hexagonal close-packed titanium by DFT-r2SCAN → C13 78.46 GPa, C33 202.0 GPa, C44 52.18 GPa, VRH Poisson's ratio 0.297, speed of sound (longitudinal, polycrystalline) 6.503 km s⁻¹, polycrystalline shear wave velocity 3.493 km s⁻¹ [experiment: C13 69 GPa (hcp, single crystal, 298 K), C33 180.7 GPa (hcp, single crystal, 298 K), C44 46.7 GPa (single crystal, 300 K), Poisson's ratio 0.34 (hcp), longitudinal speed of sound 6.07 km/s (polycrystal, 295 K), transverse speed of sound 3.125 km/s (polycrystal, 295 K)]
trigonal BeZnO2 in P3m1, No. 156 by DFT-PBE → computed band gap Eg 2.15 eV